Simulation summary

| Formula | Space group | Case | experiment | Functional | Remark | Result |
|---|---|---|---|---|---|---|
| B₄MgO₁₀Y₂ | P2₁/c | - | - | r2SCAN | - | crystallographic density Dx 4.38 g/cm^3; E_compound − E_competing phases 3 meV per atom; cohesive energy Ec 6.84 eV per atom |
| LaRb₂SbSe₄ | Cm | - | - | r2SCAN+rVV10 | - | average volume per atom 32.2 Å3/atom |
| MnRhRu₂Si₄Sm₂ | C222 | - | - | r2SCAN | - | ΔHf -0.94 eV per atom |
| As₂NiRuSr | P4/nmm | - | - | r2SCAN | - | average volume per atom 19.1 Å3/atom |
| Hf4Pt5Sn6 | I-4 | - | - | PBE | - | ΔHf -0.81 eV per atom |
| B₄GdIr₄ | P4₂/n | - | - | r2SCAN | - | largest local moment 7.01 μ_B; saturation magnetization 0.00 T; modulus of the electron spin polarization P(EF) 0.0 %; energy by which FM order is favored over the best competing order -2 meV per magnetic atom |
| RbSe₂Tl | I-4m2 | - | - | r2SCAN+rVV10 | - | calculated bandgap energy 0.57 eV |
| Li₂S₄SiZn | I-4 | gap: HSE06, wavelength: 1030, thickness: 500 | - | an independent-particle absorption spectrum (r2SCAN+rVV10, shifted to HSE06's gap) | - | calculated optical absorption edge minus bandgap 0.66 eV; spread of the absorption onset energy E_onset between polarisations 0.05 eV; absorption coefficient at 1030 nm 0.00 per μm; theoretical maximum solar cell efficiency for a film 500 nm thick 0.0 %; refractive index at a wavelength of 1030 nm 2.14; Δn(1030 nm) 0.015 |
| MgBr₂·9H₂O | C2/c | - | - | r2SCAN+D3 | - | crystallographic density Dx 1.96 g/cm^3; E_compound − E_competing phases -9 meV per atom |
| NiO₃Rh | R-3 | transition: Curie | - | PBE linear response, mean field | - | Curie temperature TC in the mean-field approximation (linear-response method) 307 K |
| LuAgSe2 | P-3m1 | - | - | r2SCAN | - | magnetization M 0.00 μB/atom |
| RbGeI3 | Pm-3m | - | - | r2SCAN+rVV10 | - | ΔHf -0.85 eV per atom |
| O₇STi₂ | Fdd2 | - | - | r2SCAN | - | crystallographic density Dx 2.22 g/cm^3; E_compound − E_competing phases 61 meV per atom; cohesive energy Ec 5.71 eV per atom |
| I₆K₂Ni | Fm-3m | - | - | r2SCAN+rVV10 | - | average volume per atom 35.7 Å3/atom |
| Ba₂O₄Re | I4/mmm | - | - | HSE06 | - | ΔHf -2.32 eV per atom |
| Ni2GeO4 | Fd-3m | - | - | r2SCAN | - | magnetization M 0.00 μB/atom |
| Ca₂Cu₃O₅ | Cmmm | - | - | r2SCAN | - | magnetization M 0.00 μB/atom |
| NaH₂BCO₅ | P-1 | - | - | DD-r2SCANH | - | calculated bandgap energy 10.35 eV |
| La₂Na₂O₁₀Ti₃ | I4/mmm | - | - | r2SCAN | - | crystallographic density Dx 4.94 g/cm^3; E_compound − E_competing phases 3 meV per atom; cohesive energy Ec 6.38 eV per atom |
| CuFeS2 | P1 | - | - | r2SCAN | - | magnetization M 0.24 μB/atom |
| S₂TlYb | R-3m | - | - | r2SCAN | - | G-modulus 27 GPa; E-modulus 69 GPa |
| La2SnS5 | Pbam | - | - | r2SCAN | - | incompressibility 78 GPa |
| BeGaAlO4 | R3m | - | - | HSE06 | - | calculated minimum direct band gap 5.81 eV |
| FeMnO₃ | Cc | start: r²SCAN | - | spin-polarised G0W0@r2SCAN | - | energy of the lowest unoccupied d state above the CBM (G0W0 from r2SCAN) 0.00 eV |
| F₂FeO₂Sb | C2/c | - | - | r2SCAN+U fit to orders, Monte Carlo | - | Néel temperature from energy mapping 170 K |
| AgAlF₆Mg | Pmma | - | - | r2SCAN | - | magnetization M 0.00 μB/atom |
| Cl₆FeMo | Cc | transition: Curie | - | r2SCAN linear response, Monte Carlo | - | TC (linear response) 179 K |
| B₂H₇K | Pmn2₁ | - | - | PBE | - | calculated bandgap energy 6.20 eV |
| Cs2Ni2As2O3(AsO4)2 | P1 | - | - | r2SCAN+U | - | ΔHf -1.56 eV per atom |
| Cl₆CuNiTl₂ | P4/mmm | - | - | r2SCAN+U | - | crystallographic density Dx 5.47 g/cm^3; density of states at the Fermi level 0.172 per eV per atom |
| CuPbY | P6₃mc | - | - | PBE | - | crystallographic density Dx 8.71 g/cm^3; E_compound − E_competing phases 14 meV per atom; cohesive energy Ec 3.97 eV per atom; density of states at the Fermi level 0.15 per eV per atom |
| Hf₂Nd₂O₇ pyrochlore | - | - | band gap = 5.0 eV (single crystal, ultraviolet absorption) | r2SCAN | 4f levels left out | calculated minimum direct band gap 4.48 eV |